DFT-PBEsol run on orthorhombic La₃Rh₂In₂Ga (space group Amm2) finished: mean bond length at the Ga site for 10-fold coordination = 3.124 Å
DFT-r2SCAN run on trigonal Zr₆SiSb₂ (space group P31m), Ta substitutional on Zr (Ta_Zr) (12-fold site), site fraction 1/18 finished: unit cell dimension a = 7.535 Å, unit-cell edge length c = 3.935 Å, mean distance between the dopant and its 12 nearest neighbours = 3.073 Å, change in average atomic volume = -1.046 %
r²SCAN+SOC run on tetragonal TaTiMoPt (space group I4/mmm) (remark: doubtful: it includes the strain energy of another functional's geometry) finished: energy of mixing ΔE_mix (reference states: Ti₂MoPt and Ta₂MoPt, both in space group P4/mmm) = -23.54 meV/atom
r²SCAN+SOC run on tetragonal Pt₂Ag (space group I4/mmm), Pd substitutional on Pt (Pd_Pt), site fraction 1/18 (remark: doubtful: it includes the strain energy of another functional's geometry) finished: substitution energy E_sub = -0.13 eV
SG4 run on rhombohedral In₃Ga₄As₇ (space group R3), neutral In interstitial (Inᵢ), 28-atom cell, μi = μi(pure element) (remark: doubtful: it includes the strain energy of another functional's geometry) finished: defect formation energy = 2.28 eV
DFT (LDA) run on rhombohedral Zr₂B (space group R3m), neutral Zr monovacancy (V_Zr) (site 2 of 4), 24-atom simulation cell, Zr-rich chemical potentials (remark: doubtful: it includes the strain energy of another functional's geometry) finished: defect formation energy = 4.45 eV
DFT-HSE06 run on beta-PtO₂, (100) face, thickness t = 13.4 Å finished: calculated band-gap energy = 0.15 eV [measured: PtO2 (P-3m1): band gap 1.8 eV (nanostructure, quoted from Jin et al.)]
HSE06+D3(BJ) run on InSiS3 (space group P-31m), Sb substituting for Si, 1 in 6 (remark: doubtful: it includes the strain energy of another functional's geometry) finished: substitution energy E_sub = 2.50 eV